DFT results

Formula & Symmetry & Case & Method & Remark & Result & expt. \\
\hline
ZnP & P$\bar{1}$, No. 2 & 600 K & r2SCAN & - & lattice thermal conductivity 2.9 W/(m K); isotopically pure lattice thermal conductivity 2.9 W/(m K); lattice thermal conductivity in 100 nm grains 2.0 W/(m K); lattice thermal diffusivity 1.3 mm²/s; isochoric heat capacity 2.21 MJ/(m³ K); heat capacity weighted anharmonic linewidth percent of frequency 6.1 & - \\
SrLaS2F & P4/nmm & - & r2SCAN & - & mean on site force constant (Sr) 94 N/m; mean on site force constant (La) 130 N/m; mean on site force constant (S) 82 N/m; mean on site force constant (F) 76 N/m & - \\
Ba3YB9O18 & P63/m & - & r2SCAN & - & volume 12 Å³/atom & volume = 12.20 Å³/atom (293 K, diffraction) \\
NaGdSe$_{2}$ & R$\bar{3}$m, No. 166 & - & r²SCAN+rVV10 and HSE06 & - & static dielectric constant 13 & - \\
CrI3 & R-3 & - & r²SCAN+U+rVV10 & - & mean on site force constant (Cr) 142 N/m; mean on site force constant (I) 72 N/m & - \\
ordered MgTe$_{0.5}$Se$_{0.5}$ & P3m1, No. 156 & conduction-band electrons & HSE06 + spin-orbit coupling & - & Seebeck coefficient at 300 K (doping 1e+18 per cm³) -298 μV/K; Seebeck coefficient at 300 K (doping 1e+19 per cm³) -124 μV/K; Seebeck coefficient at 300 K (doping 1e+20 per cm³) -32 μV/K & - \\
Cu$_{3}$VO$_{6}$ & Cmc2$_{1}$, No. 36 & - & r²SCAN and HSE06 & - & largest longitudinal e 0.19 C/m²; largest longitudinal d 3.8 pC/N; largest shear d 7.6 pC/N; size of hydrostatic d 0.8 pC/N; largest longitudinal g 33.4 mV m/N; largest thickness coupling k2 0.3 % & - \\
C4H9NaO7 & P-1 & - & r²SCAN and r²SCAN+rVV10 & - & highest polar longitudinal frequency 3663 cm-1 & - \\
Bi$_{5}$Ga$_{3}$Cl$_{12}$ & R$\bar{3}$c, No. 167 & - & r²SCAN+rVV10 & - & mean on site force constant (Bi) 89 N/m; mean on site force constant (Ga) 232 N/m; mean on site force constant (Cl) 83 N/m & - \\
CaAlO(BO$_{3}$) & Ccc2, No. 37 & - & r2SCAN & - & electronic permittivity 2.55; ionic permittivity 3.95; refractive index 1.60; birefringence 0.045; reflectance below the gap 0.053; electronic polarisability 7.36 Å³ per formula unit & - \\
NaScGe2O6 & C2/c & at 600 K & r2SCAN & - & lattice thermal conductivity 1.8 W/(m K); isotopically pure lattice thermal conductivity 1.8 W/(m K); lattice thermal conductivity in 100 nm grains 1.7 W/(m K); lattice thermal diffusivity 0.60 mm²/s; isochoric heat capacity 3.04 MJ/(m³ K); heat capacity weighted anharmonic linewidth percent of frequency 8.0 & - \\
Ba3TiS5 & I4/mcm & at 300 K & r²SCAN+rVV10 & - & lattice thermal conductivity (a) 0.87 W/(m K); lattice thermal conductivity (b) 0.87 W/(m K); lattice thermal conductivity (c) 0.85 W/(m K) & - \\
3C-SiC & F-43m & - & r2SCAN & - & elastic constant (C11) 414 GPa; elastic constant (C12) 135 GPa; elastic constant (C44) 261 GPa & C11 = 390 GPa (cubic), C12 = 142 GPa (zinc blende (3C, beta), quoted earlier experiment), C44 = 256 GPa (cubic) \\
pyrophanite (MnTiO3) & R-3 & - & r²SCAN+U & - & compliances at 0 K (S11 + S12) 2.67 1/TPa; compliances at 0 K (S13) -1.13 1/TPa; compliances at 0 K (S33) 5.12 1/TPa & - \\
Ag$_{2}$CdSiTeSe$_{3}$ & Cm, No. 8 & - & r²SCAN+rVV10 & - & isochoric specific heat at 298 K 0.261 J/(g K) & - \\
Zn$_{2}$Sn$_{2}$As$_{3}$N & C2, No. 5 & - & r²SCAN + spin-orbit coupling & The undoped crystal's own electrons and holes change the coefficient by 10 μV/K or more up to 10¹⁹ per cm³ at 300 K, up to 10²⁰ at 600 K and up to 10²⁰ at 900 K, and the second set's often at heavier doping and lower temperature too. Those values, of which some even have their sign reversed, hang on the gap, and on giving electrons and holes the same relaxation time. r2SCAN usually makes a gap too narrow. HSE06 gives these bands a gap of 0.27 eV & undoped conductivity over relaxation time (300 K) 0.58 ×10¹⁸ per Ω m s; undoped conductivity over relaxation time (600 K) 1.7 ×10¹⁸ per Ω m s; undoped conductivity over relaxation time (900 K) 3.2 ×10¹⁸ per Ω m s & - \\
chalcopyrite magnesium germanium diphosphide & - & - & r2SCAN & - & highest mode slope 7.3 cm-1/GPa; highest mode Gruneisen parameter 1.33; least Gruneisen parameter of modes from 50 cm-1 -1.3; bulk modulus 71 GPa & - \\
ditantalum pentoxide (Ta$_{2}$O$_{5}$) & Pbam, No. 55 & - & r2SCAN & - & electronic permittivity 3.65; ionic permittivity 9.02; refractive index 1.91; birefringence 0.205; reflectance below the gap 0.098; electronic polarisability 13.5 Å³ per formula unit & Ta2O5 (phase not stated): electronic permittivity = 4.84 (refractive index squared), refractive index = 2.24 (single crystal, at 514.5 nm) \\
CsK2Sb & Fm-3m & - & r²SCAN and r²SCAN+rVV10 & - & static dielectric constant 13 & - \\
TbSF & P4/nmm, No. 129 & 600 K & r2SCAN & - & cubic forces at classical thermal displacements percent of harmonic 20; four phonon percent of heat carrying phonons scattering 11; tunnelling percent of conductivity 10 & - \\
Cu$_{2}$ScGaO$_{4}$ & P$\bar{3}$m1, No. 164 & 600 K & r2SCAN & - & lattice thermal conductivity (a) 6.4 W/(m K); lattice thermal conductivity (b) 6.4 W/(m K); lattice thermal conductivity (c) 9.9 W/(m K) & - \\
WMoSeS$_{3}$ & P3m1, No. 156 & 300 K & r²SCAN+rVV10 & - & lattice thermal conductivity within one 100 nm grain (a) 36 W/(m K); lattice thermal conductivity within one 100 nm grain (b) 36 W/(m K); lattice thermal conductivity within one 100 nm grain (c) 0.40 W/(m K) & - \\
NiAs-type PtSn & - & - & PBEsol + spin-orbit coupling & - & resistivity at 300 K 9 μΩ cm & - \\
sodium yttrium double sulfate (NaY(SO$_{4}$)$_{2}$) & P2$_{1}$/m, No. 11 & 300 K & r2SCAN & - & frequency below which heat is carried in 100 nm grains (50%) 66 cm-1; frequency below which heat is carried in 100 nm grains (90%) 231 cm-1 & - \\